Calculated properties

Compound & Symmetry & Case & Theory & Remark & Result & experimental value \\
\hline
rutile tin dioxide & P4_2/mnm, No. 136 & boron substitutional on tin, sublattice concentration 1/8 & r²SCAN & - & substitution energy E_sub 3.14 eV & - \\
ScSbSeTe2 & Cm & - & PET-OMAD-S+D3(BJ) (machine-learned potential) & - & volume 24.9 Å3/atom & - \\
monoclinic Cu2NCl(100) surface & C2, No. 5 & 7.1 Å thin film & revPBE & - & N(E) within ~0.2 eV of E_F 0.460 states/eV per atom & - \\
alpha-GeSe & Pnma & sheet, 2 layers & optB88-vdW & - & electron affinity 3.73 eV & GeSe (Pnma): electron affinity = 4.27 eV (ionisation energy less the band gap) \\
monoclinic ordered Al2Sn0.5Ge0.5SiO7 & Cm, No. 8 & - & MACE-MPA-0 (machine-learned potential) & - & enthalpy of formation -2.68 eV per atom & - \\
NiMoP2 & P63/mmc & (11-20) surface, 8.3 Å film & GGA-PBE & - & N(E) within ~0.2 eV of E_F 0.565 states/eV per atom & - \\
L12 Pd3Fe(111) surface & - & 8.8 Å thin film & GGA-PBE & - & net spin moment 1.05 μ_B/atom & - \\
orthorhombic ordered Ga0.5Al0.5As(100) surface & Pmn2_1, No. 31 & 6.0 Å thin film & SCAN & doubtful: it includes the strain energy of another functional's geometry & surface energy γ 0.85 J m-2 & - \\